First-principles data

| formula | symmetry | system | experiment | functional | remark | result |
|---|---|---|---|---|---|---|
| Sn2CaO4 | Imma, No. 74 | Sb-for-Sn substitution (6-fold site), 1/8 substitution | - | DFT (PBEsol) | - | ΔE_sub 1.72 eV |
| BiPd12Y3 | P4/mmm, No. 123 | neutral interstitial Y, pure-element reservoirs, 32-atom supercell | - | DFT (PBEsol) | - | formation enthalpy 4.79 eV |
| Rh3S8 | R-3, No. 148 | P-for-S substitution (4-fold site), 1/24 substitution | - | PET-MAD-S 1.6 (machine-learned potential) | - | ΔE_sub -1.01 eV |
| CsClF (110) surface | I4/mmm, No. 139 | thickness t = 12.0 Å | - | DFT (PBEsol) | - | calculated electronic band gap 3.13 eV |
| Ge2SnTe4 | P-1, No. 2 | - | - | SG4 | - | density of states within about 0.4 eV of the Fermi energy 0.394 states/eV per atom |
| tetragonal PdS | - | - | volume = 17.08 Å³/atom (diffraction) | PET-MAD-S 1.6 (machine-learned potential) | - | mean atomic volume 17.4 Å3/atom |
| InSeO3F | P-1, No. 2 | - | - | DFT (PBEsol) | - | harmonic average of the effective mass of holes over crystal directions 1.797 mₑ; G_VRH 24.84 GPa; Hill-averaged Young's modulus 63.06 GPa; Voigt-Reuss-Hill Poisson ratio ν_VRH 0.269; speed of sound (longitudinal, polycrystalline) 3.917 km s⁻¹ |
| Nb3Te | Pm-3n, No. 223 | - | - | r2SCAN meta-GGA | - | mean atomic volume 18.3 Å3/atom |
| Cd2ZnBeSeTe3 | Cm, No. 8 | - | - | HSE06 hybrid DFT | - | E_f -0.57 eV/atom |
| Nb2Cr3Si | R-3m | neutral Cr-on-Nb antisite, 24-atom cell | - | r2SCAN meta-GGA | - | density of states within about 0.4 eV of the Fermi energy 0.644 states/eV per atom; spin polarization near the Fermi level 9.60 %; cell spin magnetic moment 1.282 μB; maximum local spin moment 2.628 μB |
| MnCa3N3 | Cmcm, No. 63 | - | - | HSE12 | - | calculated widest DOS gap near the Fermi level EF 1.951 eV; calculated HOMO-LUMO gap 1.951 eV; maximum local spin moment 2.114 μB |
| CdHgZn2Te4 | R3m | Mg substituting for Zn (site 2 of 2), 1 in 8 | - | DFT (PBEsol) | - | ΔE_sub -0.85 eV |
| Ta3Ru4Al | P4/mmm | - | - | MS-PBEl | doubtful: it includes the strain energy of another functional's geometry | E_f -0.52 eV/atom |
| ordered PtGe0.5Sn0.5 | Pmmn, No. 59 | - | - | rVV10 | - | density of states within about 0.2 eV of the Fermi energy 0.383 states/eV per atom |
| AlPt6Mg5 | Immm, No. 71 | Fe-for-Pt substitution (13-fold site), 1/12 substitution | - | HISS | - | density of states within about 0.4 eV of the Fermi energy 0.190 states/eV per atom; spin polarization near the Fermi level -6.85 %; cell spin magnetic moment 2.874 μB; maximum local spin moment 3.240 μB |
| Pt2ZrS2Se4 | Cm, No. 8 | 2D sheet, layer count 1 | - | r2SCAN+D3(BJ) | - | cleavage energy Ecl 0.40 J m-2 |
| MoNbSe4 | C2/m, No. 12 | - | - | r2SCAN+D3(BJ) | - | mean atomic volume 21.2 Å3/atom |
| Mn5Si3-type Zr5Si3 | - | Sn-for-Si substitution, 1/12 substitution | - | OFR2 | doubtful: it includes the strain energy of another functional's geometry | ΔE_sub 0.88 eV |
| Al2Ag2Sr (100) surface | I4/mmm, No. 139 | thickness t = 4.3 Å | - | MACE-MPA-0 (machine-learned potential) | - | E_surf 0.77 J m-2 |
| NiPtHf2Si2 (11-20) surface | R3m, No. 160 | thickness t = 8.3 Å | - | HSE06 hybrid DFT | - | calculated minimum direct band gap 0.433 eV |
| Al3Cu4 | R3m, No. 160 | - | - | PET-OMat-S (machine-learned potential) | - | E_f -0.06 eV/atom |
| ordered In0.5Ga0.5O (11-20) surface | R-3m, No. 166 | thickness t = 9.0 Å | - | PBEsol+D3(BJ) | - | E_vac − EF 4.37 eV |
| Al2Mg2S3Te2 | P-3m1, No. 164 | 2D sheet, layer count 1 | - | r2SCAN+D3(BJ) | - | E_f -1.18 eV/atom |
| Al2GaNiPd2Hf3 (010) surface | Amm2, No. 38 | thickness t = 18.2 Å | - | mBEEF | doubtful: it includes the strain energy of another functional's geometry | E_surf 2.06 J m-2 |